Within r2SCAN, TaW (Cmmm) is found to have a volume of 17 Å³ per atom.
rhombohedral Sm₆WO₁₂ (R3̄) was studied in r2SCAN, where its volume equals 15 Å³ per atom.
monoclinic Mg₂Al₄B₂O₁₁ (C2/c) was studied in r2SCAN, where its volume equals 9 Å³ per atom.
Experimentally, SrVO3 (Pm-3m) has a volume of 11.35 Å³/atom (diffraction). cubic SrVO3 (Pm-3m) was studied in r²SCAN+rVV10, where its volume equals 11 Å³ per atom.
trigonal CsLaSi₂Te₂O₁₂ (P3̄) was studied in r²SCAN+rVV10, where its volume equals 14 Å³ per atom.
Within r2SCAN, monoclinic Lu₃TaO₇ (P2₁/c) is found to have a volume of 13 Å³ per atom.
tetragonal Ba₃Ti₂O₇ (I4/mmm) was studied in r²SCAN+U+rVV10, where its volume equals 14 Å³ per atom.
orthorhombic BaAcSiO₃N (Pnma) was studied in r2SCAN, where its volume equals 15 Å³ per atom.
Ba2SnGeO6 (Fm-3m) was studied in r2SCAN, where its volume equals 13 Å³ per atom.
Within r2SCAN, triclinic CrCo₆IrAs₂₄ (P1̄) is found to have a volume of 18 Å³ per atom.
Within r2SCAN, tetragonal NaSr₂Ru₂Si₂ (I4/mmm) is found to have a volume of 26 Å³ per atom.
Within r²SCAN+rVV10, tetragonal Cs₂Ba₁₇Ti₂O₂₀ (P4mm) is found to have a volume of 25 Å³ per atom.
tetragonal Ta₄MnSi₃ (I4/mcm) was studied in r2SCAN, where its volume equals 15 Å³ per atom.
Within r2SCAN, orthorhombic Zn₉GeS₁₀ (C222₁) is found to have a volume of 20 Å³ per atom.
Within r2SCAN, PdCu3In2 (P-3m1) is found to have a volume of 15 Å³ per atom.
Cs6Pb5InBr18 (P-1) was studied in HSEsol, where its volume equals 39 Å³ per atom.
Within r2SCAN, NaTaN2 (R-3m) is found to have a volume of 12 Å³ per atom.
tetragonal NbF₄ (niobium(IV) fluoride) (I4/mmm) was studied in r²SCAN+rVV10, where its volume equals 13 Å³ per atom.
Within r²SCAN+rVV10, trigonal PbSbTeSeI (P321) is found to have a volume of 35 Å³ per atom.
tetragonal Fe₂MoO₆ (P4₂/mnm) was studied in r²SCAN+U, where its volume equals 11 Å³ per atom.
Within r²SCAN+rVV10, monoclinic CsBa₃O(N₃)₂F₃ (C2/m) is found to have a volume of 19 Å³ per atom.
Nd2NI3 (C2/m) was studied in vdW-DF-cx, where its volume equals 32 Å³ per atom.
Experimentally, SrO (Fm-3m) has a volume of 17.01 Å³/atom (diffraction). Within revTPSS, trigonal SrO (strontium monoxide) (P3̄m1) is found to have a volume of 17 Å³ per atom.
Within r2SCAN, K4Zn3H2F8 (I4/mmm) is found to have a volume of 14 Å³ per atom.
Cs2ZnGeTe4 (I-42m) was studied in r²SCAN+rVV10, where its volume equals 36 Å³ per atom.
Within r2SCAN, monoclinic HfGe₇O₁₆ (P2) is found to have a volume of 16 Å³ per atom.
Within r²SCAN+rVV10, hexagonal AlTe (aluminium monotelluride) (P6₃/mmc) is found to have a volume of 31 Å³ per atom.
W31N48 (P-31m) was studied in r2SCAN, where its volume equals 11 Å³ per atom.
Within r2SCAN, orthorhombic Co₂GeAs (Pmn2₁) is found to have a volume of 13 Å³ per atom.
tetragonal Mg₂Zn₃As₂Te₂ (P4̄2₁m) was studied in r²SCAN+rVV10, where its volume equals 25 Å³ per atom.
Within r2SCAN, rhombohedral RaCd₃₀S₃₁ (R3̄) is found to have a volume of 21 Å³ per atom.
Within r2SCAN, trigonal Fe₇Ni₂ (P3̄m1) is found to have a volume of 12 Å³ per atom.